Calculated properties

Crystal; Space group; Method; Mean atomic volume [Å³ per atom]; measured
Hf2NZr; Cmmm; r²SCAN; 18; -
Ca2CrRuO6; P21/c; r²SCAN+U; 11; -
InMo2Se4; R-3m; r²SCAN; 22; -
Mo6Se5Te3Th; R3; r²SCAN+rVV10; 22; -
HfNP; P4/nmm; GGA-PBEsol; 12; -
Na13Sc2As3; P-3m1; r²SCAN; 34; -
O2Pt; Fd-3m; r²SCAN; 14; -
CHf2; R-3m; r²SCAN+D4; 16; -
Hf2N4Zr; Cmcm; r²SCAN; 12; -
Si2Te3; C2; HSE06+D3; 30; -
orthorhombic CaVO3; Pnma; r²SCAN+U; 11; -
Cu6KNaS4; Cm; r²SCAN+rVV10; 17; -
AsGaGe2Si2; P3m1; r²SCAN; 22; -
RhTe2; Pnma; GGA-PBEsol; 23; RhTe2 (Pa-3): volume 22.27 Å³/atom (diffraction)
AsP2Ru3Ti3; Cm; r²SCAN+rVV10; 14; -
Ti5Pt3; P63/mcm; GGA-PBEsol; 16; -
orthorhombic BCr; -; r²SCAN; 8; volume 8.50 Å³/atom (diffraction)
Y14Cu2P6S7; R-3m; r²SCAN; 22; -
Cd2HgSb4Zn; P2_1; r²SCAN; 28; -
CaI2Cl4; Imma; HSEsol; 35; -
Sc3Os4Sn; Im-3m; SCAN; 16; -
AgP2; C2/c; r²SCAN; 20; AgP2 (P21/c): volume 18.76 Å³/atom (diffraction)
Ca2F2O2; P2_1/m; r²SCAN+rVV10; 13; -
Ag5In2O6; P-31m; r²SCAN; 14; -